compound & space group & functional & remark & formation energy [eV/atom] & measured \\
\hline
monoclinic Na4GaI5 (sodium gallium iodide) & C2/m & r²SCAN+rVV10 & - & -1.43 & - \\
rhombohedral Pt-Pd compound PtPd3 & R-3m & RPA@PBEsol & doubtful: it includes the strain energy of another functional's geometry & 0.00 & - \\
ZrV3P2 & I4mm & HSE06 & - & -1.05 & - \\
cubic molybdenum diselenide (MoSe2) & Pa-3 & AM05 & doubtful: it includes the strain energy of another functional's geometry & -0.11 & MoSe2 (P63/mmc): formation enthalpy -234.2 kJ/mol (powder, 298.15 K, fluorine-combustion calorimetry) \\